Simulation summary

When HgCdAsI [R3m] is calculated with PBE+D3(BJ), the calculated band gap E_g is 0.00 eV.

When AuNaO [Cmme] is calculated with HSE06, the calculated band gap E_g is 3.06 eV.

When a freestanding sheet of VAlSe2Te2 is calculated with HSEsol, the calculated band gap E_g is 0.00 eV.

In the lab, unstrained Ba3NaN (P63/mmc) shows a band gap of 0 eV (metallic, no gap). We ran PBEsol on hexagonal antiperovskite Ba3NaN (-1% biaxial strain in the (10-10) plane) and found that its calculated band gap E_g is 0.00 eV.

We ran PBEsol on NiPtGe2 [P2_1/m] (+1.5% biaxial strain in the (001) plane, other dimensions held) and found that its calculated band gap E_g is 0.00 eV.

We ran AM05 on NiSi2 [Fm-3m] (+3% biaxial strain in the (001) plane) and found that its calculated band gap E_g is 0.00 eV.

Experiment gives HfTiO4 (orthorhombic, Pbcn) an optical gap of 3.42 eV (film, as deposited, indirect allowed transition, XPS Hf:Ti 0.48:0.52, optical absorption). We ran revPBE on HfTiO4 (hafnium titanate) [P4/nbm] (-0.8% biaxial strain in the (001) plane) and found that its calculated band gap E_g is 3.07 eV.

When a freestanding sheet of GeSnSe4 is calculated with HSE06 (remark: doubtful: the step to a band edge, which was taken from another method's bands, may not hold here), the calculated band gap E_g is 0.95 eV.

When MgNaSb [P4/nmm] (-3.6% biaxial strain in the (001) plane) is calculated with PBE+D2, the calculated band gap E_g is 0.88 eV.

We ran LDA on SnZrSSe3 [P3m1] and found that its calculated band gap E_g is 0.27 eV.

When AgCo2Sn [F-43m] is calculated with PBEsol, the calculated band gap E_g is 0.00 eV.

When Ta2ZrC3 [C2/c] is calculated with vdW-DF-cx, the calculated band gap E_g is 0.00 eV.

When Ge3Sn2SiN8 [Pm] is calculated with r2SCAN, the calculated band gap E_g is 1.90 eV.

When Ge2SbAsTe5 [P3m1] is calculated with HSE06@PBE (remark: doubtful: the step to a band edge, which was taken from another method's bands, may not hold here), the calculated band gap E_g is 0.34 eV.

We ran LDA on Sc2InAlO6 [R3] and found that its calculated band gap E_g is 3.70 eV.

When unstrained BaZrO3 (cubic perovskite, Pm-3m) is measured, the band gap is 5.3 eV. We ran PBEsol on cubic barium zirconate [Pm-3m] (+2% biaxial strain in the (111) plane, other dimensions held) and found that its calculated band gap E_g is 2.93 eV.

When SeO2 (selenium dioxide) [Pmc2_1] is calculated with HSE06@PBE, the calculated band gap E_g is 4.98 eV.

When AlInPAs [Pmm2] (+1.5% biaxial strain in the (001) plane) is calculated with HSE06@PBE, the calculated band gap E_g is 1.78 eV.

When Mg0.5Zn0.5O (alloy) is measured, the band gap is 4.5 eV (film). When ZnMgO2 [P3m1] is calculated with HSE06, the calculated band gap E_g is 3.41 eV.

We ran HSE06@PBE on cubic perovskite yttrium orthoaluminate and found that its calculated band gap E_g is 4.67 eV.

When Ag2AlInTe4 [I-4] is calculated with HSE06@PBE, the calculated band gap E_g is 1.39 eV.

When Ga6InSb7 [R3m] (+2% uniaxial strain along [11-20], other dimensions held) is calculated with r2SCAN (remark: doubtful: so small a gap may close between the k-points), the calculated band gap E_g is 0.02 eV.

In the lab, PbSnO3 (Fd-3m) shows a band gap of 2.8 eV (powder, UV-vis diffuse reflectance). When PbSnO3 [P4mm] is calculated with HSE06, the calculated band gap E_g is 2.30 eV.

As measured, unstrained In2O3 (bixbyite) has a band gap of 2.7 eV (approximate, at zone centre, ARPES). When Rh2O3(II)-type indium oxide (+2.25% shear strain between [010] and [100]) is calculated with HSE06@PBE, the calculated band gap E_g is 2.15 eV.